First-principles data

P<sub>O</sub> (site 5 of 5) in PbZrO<sub>3</sub> (lead zirconate) [Pbam, No. 55] (1 of 24 replaced) was studied in HSE06, where its theoretical largest energy gap near the Fermi level equals 1.076 eV, its theoretical energy gap between occupied and unoccupied states equals 0.947 eV, its total magnetic moment per cell equals 1 μ_B and its highest spin moment of any atom equals 0.475 μ_B.

Within B3PW91, Ba<sub>4</sub>B<sub>2</sub>N<sub>4</sub>O [Cmce, No. 64] is found to have a theoretical largest energy gap near the Fermi level of 4.291 eV and a theoretical energy gap between occupied and unoccupied states of 4.291 eV.

Na<sub>2</sub>AgCl<sub>3</sub> [C2/m, No. 12] was studied in GW (G₀W₀@HSE06), where its theoretical largest energy gap near the Fermi level equals 5.175 eV and its theoretical energy gap between occupied and unoccupied states equals 5.175 eV.

Within HSE06+D3(BJ), Te substituting for S (site 2 of 2) in 4H-SnS2 [P63mc] (1 in 16) is found to have a theoretical largest energy gap near the Fermi level of 1.291 eV and a theoretical energy gap between occupied and unoccupied states of 1.291 eV. As measured, undoped SnS2 (4-layer polytype, P63mc) has a band gap of 2.22 eV (optical absorption).

Neutral Va<sub>In</sub> (site 1 of 4) in In<sub>4</sub>GaPSb<sub>4</sub> [Cm, No. 8] (supercell of 30 atoms) was studied in HSE06, where its theoretical largest energy gap near the Fermi level equals 0.515 eV and its theoretical energy gap between occupied and unoccupied states equals 0.000 eV.

Within MS-B86bl, S<sub>P</sub> (site 1 of 3) in ordered Ga<sub>0.4</sub>Al<sub>0.6</sub>P [I-4m2, No. 119] (1 of 25 replaced) is found to have a theoretical largest energy gap near the Fermi level of 1.890 eV and a theoretical energy gap between occupied and unoccupied states of 0.000 eV.

In<sub>Zn</sub> (site 2 of 2) in BeZnTe<sub>2</sub> [Cm, No. 8] (1 of 8 replaced) was studied in r²SCANh, where its theoretical largest energy gap near the Fermi level equals 1.526 eV, its theoretical energy gap between occupied and unoccupied states equals 0.398 eV, its total magnetic moment per cell equals 1 μ_B and its highest spin moment of any atom equals 0.235 μ_B.

Within HSE06, Cr<sub>Nb</sub> in cubic double perovskite strontium aluminum niobate (1 of 4 replaced) (remark: doubtful) is found to have a theoretical largest energy gap near the Fermi level of 1.880 eV.

Si<sub>P</sub> (site 1 of 2) in Mg<sub>2</sub>Sn<sub>2</sub>P<sub>3</sub>As [C2, No. 5] (1 of 12 replaced) was studied in HSE06 (remark: doubtful), where its theoretical largest energy gap near the Fermi level equals 0.660 eV.

Within PBE0, a neutral I interstitial in CsCu2Cl2I [P21/m] (24-atom cell) is found to have a theoretical largest energy gap near the Fermi level of 1.801 eV, a theoretical energy gap between occupied and unoccupied states of 1.453 eV, a total magnetic moment per cell of 1 μ_B and a highest spin moment of any atom of 0.380 μ_B.

Within HISS, neutral Va<sub>O</sub> (site 3 of 5) in Bi<sub>3</sub>NbO<sub>7</sub> [C222<sub>1</sub>, No. 20] (supercell of 44 atoms) (remark: doubtful) is found to have a theoretical largest energy gap near the Fermi level of 1.571 eV.

Cl<sub>Br</sub> (site 2 of 2) in ScTl<sub>2</sub>InBr<sub>6</sub> [R3, No. 146] (1 of 18 replaced) was studied in r2SCAN, where its theoretical largest energy gap near the Fermi level equals 2.553 eV and its theoretical energy gap between occupied and unoccupied states equals 2.553 eV.

Neutral Va<sub>In</sub> (site 4 of 4) in In<sub>4</sub>Al<sub>3</sub>P<sub>7</sub> [R3m, No. 160] (supercell of 42 atoms) was studied in r²SCAN0 (remark: doubtful: a hybrid seldom loses a moment, so this one has probably kept a false state from its start), where its theoretical largest energy gap near the Fermi level equals 0.812 eV, its theoretical energy gap between occupied and unoccupied states equals 0.000 eV, its total magnetic moment per cell equals 0.000 μ_B and its highest spin moment of any atom equals 0.509 μ_B.

Al<sub>Zn</sub> in ordered Hg<sub>0.5</sub>Zn<sub>0.5</sub>S [Pmc2<sub>1</sub>, No. 26] (1 of 8 replaced) was studied in r²SCAN+D4, where its theoretical largest energy gap near the Fermi level equals 0.993 eV and its theoretical energy gap between occupied and unoccupied states equals 0.000 eV.

Si<sub>Ge</sub> (site 1 of 3) in orthorhombic barium digermanide (1 of 32 replaced) was studied in HSE06, where its theoretical largest energy gap near the Fermi level equals 1.111 eV and its theoretical energy gap between occupied and unoccupied states equals 1.111 eV. As measured, undoped BaGe2 (orthorhombic, Pnma) has a band gap of 1.0 eV.

Within r²SCAN+SOC, K substituting for Cs in CsZn4P3 [P4/mmm] (1 in 4) is found to have a theoretical largest energy gap near the Fermi level of 0.403 eV and a theoretical energy gap between occupied and unoccupied states of 0.403 eV.

Ge<sub>Sn</sub> (6-fold site) in SrSn<sub>2</sub>Te<sub>3</sub> [Pmc2<sub>1</sub>, No. 26] (1 of 8 replaced) was studied in M06-SX, where its theoretical largest energy gap near the Fermi level equals 0.943 eV and its theoretical energy gap between occupied and unoccupied states equals 0.943 eV.

Within PBE0-1/3, Bi<sub>Zn</sub> (site 3 of 5) in Cd<sub>3</sub>Zn<sub>5</sub>S<sub>5</sub>Se<sub>3</sub> [Pm, No. 6] (1 of 10 replaced) (remark: doubtful) is found to have a theoretical largest energy gap near the Fermi level of 1.770 eV.

Within PBEsol+SOC, YGe<sub>2</sub>TaO<sub>8</sub> [I-4, No. 82] is found to have a theoretical largest energy gap near the Fermi level of 3.321 eV and a theoretical energy gap between occupied and unoccupied states of 3.321 eV.

Within DD-PBE0, CoS26 [P1] is found to have a theoretical largest energy gap near the Fermi level of 1.226 eV, a theoretical energy gap between occupied and unoccupied states of 1.226 eV and a highest spin moment of any atom of 1.214 μ_B.

Fr<sub>4</sub>ZnP<sub>2</sub> [R-3m, No. 166] was studied in DD-r²SCANH, where its theoretical largest energy gap near the Fermi level equals 1.507 eV and its theoretical energy gap between occupied and unoccupied states equals 1.507 eV.

Neutral Hg<sub>Zn</sub> (site 2 of 6) in ordered Hg<sub>0.25</sub>Zn<sub>0.75</sub>S [R3m, No. 160] (supercell of 48 atoms) was studied in HSE06, where its theoretical largest energy gap near the Fermi level equals 1.358 eV and its theoretical energy gap between occupied and unoccupied states equals 1.358 eV.

Neutral Va<sub>Te</sub> (site 7 of 8) in Ge<sub>2</sub>BiSb<sub>3</sub>Te<sub>8</sub> [Cm, No. 8] (supercell of 42 atoms) was studied in HSE03, where its theoretical largest energy gap near the Fermi level equals 0.486 eV and its theoretical energy gap between occupied and unoccupied states equals 0.486 eV.

H substituting for O (next to 5 Mg and 1 Zn) in MgZnO2 [C2/m] (1 in 18) was studied in PBEsol, where its theoretical largest energy gap near the Fermi level equals 2.273 eV and its theoretical energy gap between occupied and unoccupied states equals 0.000 eV. In experiments on Mg0.5Zn0.5O (alloy), the band gap is 4.5 eV (film).

Bi3Sb9Se11ClTe6 [Cm] was studied in HSE06+D3(BJ), where its theoretical largest energy gap near the Fermi level equals 0.772 eV and its theoretical energy gap between occupied and unoccupied states equals 0.000 eV.

Within HSE12, HfPt<sub>2</sub>S<sub>3</sub>Se<sub>3</sub> [P3m1, No. 156] is found to have a theoretical largest energy gap near the Fermi level of 1.018 eV and a theoretical energy gap between occupied and unoccupied states of 1.018 eV.

MgVO<sub>3</sub> [Cmcm, No. 63] was studied in LDA (remark: doubtful), where its theoretical largest energy gap near the Fermi level equals 2.442 eV.

Br<sub>Se</sub> (site 4 of 6) in BiSb<sub>3</sub>Se<sub>6</sub> [P2<sub>1</sub>/m, No. 11] (1 of 24 replaced) was studied in HSE06, where its theoretical largest energy gap near the Fermi level equals 0.801 eV and its theoretical energy gap between occupied and unoccupied states equals 0.000 eV.

Within HSE06, Ti<sub>Ni</sub> in Ba<sub>3</sub>NiO<sub>4</sub> [R-3c, No. 167] (1 of 4 replaced) (remark: doubtful) is found to have a theoretical largest energy gap near the Fermi level of 2.004 eV.

Within mBEEF, P<sub>S</sub> in Cu<sub>2</sub>B<sub>2</sub>SSe<sub>3</sub> [C2, No. 5] (1 of 4 replaced) (remark: doubtful: the moment doesn't fit the electron count, so bands are partly filled on this k-mesh) is found to have a theoretical largest energy gap near the Fermi level of 1.584 eV and a theoretical energy gap between occupied and unoccupied states of 0.000 eV.

Within HSE06, a neutral Ba interstitial in Ba2SrB2O6 [C2/m] (33-atom cell) is found to have a theoretical largest energy gap near the Fermi level of 3.096 eV and a theoretical energy gap between occupied and unoccupied states of 3.096 eV.

Within PBEsol, N<sub>O</sub> in Ag<sub>2</sub>AsOF<sub>5</sub> [Imm2, No. 44] (1 of 4 replaced) is found to have a theoretical largest energy gap near the Fermi level of 0.720 eV and a theoretical energy gap between occupied and unoccupied states of 0.720 eV.